How well do first-principles methods describe BiCuS2 (Pnma)?

Band gap. Calculations give 0.41 eV with DFT (LDA), 0.72 eV with r2SCAN+rVV10, 0.73 eV with r2SCAN+D3(BJ)-ATM, 0.50 eV with SOGGA, 1.30 eV with hybrid DFT (HSE06), 1.10 eV with HSE03, 1.46 eV with HSE06+D3, 0.51 eV with PBE+D3, 0.55 eV with RPBE, 0.52 eV with PBE+D3(BJ), 0.44 eV with DFT (PBEsol), 0.73 eV with DFT (r2SCAN), 1.39 eV with GLLB-SC and 0.49 eV with DFT (PBE). In the lab it is 1.65 eV.

Volume. Calculations give 21.27 Å³/atom with PET-OMat-S+D3(BJ) (machine-learned potential), 21.99 Å³/atom with r2SCANh, 22.6 Å³/atom with MACE-MPA-0 (machine-learned potential), 20.88 Å³/atom with HSE06+D3, 21.3 Å³/atom with HSEsol, 21.18 Å³/atom with PET-OMAD-S (machine-learned potential), 22.05 Å³/atom with PET-MAD-S 1.6 (machine-learned potential), 21.45 Å³/atom with PBE+D3(BJ), 22 Å³/atom with DFT (r2SCAN), 21.19 Å³/atom with DFT (PBEsol), 21.49 Å³/atom with r2SCAN+D3, 22.52 Å³/atom with DFT (PBE), 22.01 Å³/atom with rev-vdW-DF2 and 22.38 Å³/atom with PET-OMat-S (machine-learned potential). Experiment gives 21.85 Å³/atom (diffraction).

Formation energy. Calculations give -0.386 eV/atom with PET-MAD-S 1.6 (machine-learned potential), -0.285 eV/atom with PET-OMat-S (machine-learned potential), -0.327 eV/atom with DFT (PBEsol), -0.356 eV/atom with HSE06+D3, -0.361 eV/atom with DFT (r2SCAN), -0.291 eV/atom with DFT (PBE), -0.294 eV/atom with MACE-MPA-0 (machine-learned potential), -0.372 eV/atom with PBE+D3(BJ), -0.365 eV/atom with HSEsol, -0.331 eV/atom with PET-OMAD-S (machine-learned potential), -0.363 eV/atom with r2SCAN+D3, -0.37 eV/atom with r2SCAN+rVV10, -0.37 eV/atom with r2SCAN+D4 and -0.33 eV/atom with rev-vdW-DF2. Experiment gives -138.2 kJ/mol, or -0.3581 eV/atom (formation enthalpy, 298 K, EMF).

Lattice thermal conductivity at 300 K. Calculations give 2.779 W/(m K) with PET-OMat-S+D3(BJ) (machine-learned potential), 2.228 W/(m K) with PET-MAD-S 1.6 (machine-learned potential), 2.711 W/(m K) with DFT (PBEsol), 2.9 W/(m K) with r2SCAN+rVV10, 2.773 W/(m K) with DFT (r2SCAN) and 3.01 W/(m K) with Boltzmann equation in r2SCAN+rVV10. In the lab it is 0.5 W/(m K) (thermal conductivity, 300 K).

Density. Calculations give 6.516 g/cm³ with PBE+D3(BJ), 6.35 g/cm³ with rev-vdW-DF2, 6.48 g/cm³ with r2SCAN+rVV10, 6.5 g/cm³ with r2SCAN+D3, 6.56 g/cm³ with HSEsol, 6.595 g/cm³ with DFT (PBEsol), 6.36 g/cm³ with r2SCANh, 6.46 g/cm³ with r2SCAN+D4, 6.69 g/cm³ with HSE06+D3, 6.35 g/cm³ with DFT (r2SCAN) and 6.2 g/cm³ with DFT (PBE). Measurements give 6.38 g/cm³ (emplectite).